Calculated properties

Magnéli phase V₆O₁₁ by DFT-r2SCAN → volume 10.0 Å³/atom [expt.: volume = 10.00 Å³/atom (diffraction)]
TlAlGeS3 [P21/m] by DFT-r2SCAN → volume 22.9 Å³/atom